r²SCAN gives Ba3 Na2 O5 Sc2 Se2 (I4/mmm) a volume of 19.1 Å³ per atom.

vdW-DF-cx predicts that Cl1 S1 Sm1 (Pmmn) has a volume of 27.4 Å³ per atom.

r²SCAN gives Tl2SnF6 (P-3m1) a volume of 16.9 Å³ per atom.

r²SCAN predicts that La1 P2 Pd1 Pt1 (I-4m2) has a volume of 17.8 Å³ per atom.

r²SCAN+rVV10 predicts that H5 Hg2 Zr3 (P4/nmm) has a volume of 12.2 Å³ per atom.

r²SCAN gives Fe2 Si2 Tb1 (I4/mmm) (no spin) a volume of 14.8 Å³ per atom.

r²SCAN gives Ba1 Cu5 S4 (I-4m2) a volume of 17.3 Å³ per atom.

PBE gives Si2 Ta1 (I4/mmm) a volume of 14.8 Å³ per atom. As measured, Si2 Ta1 (P6422) has a volume of 14.47 Å³/atom (diffraction).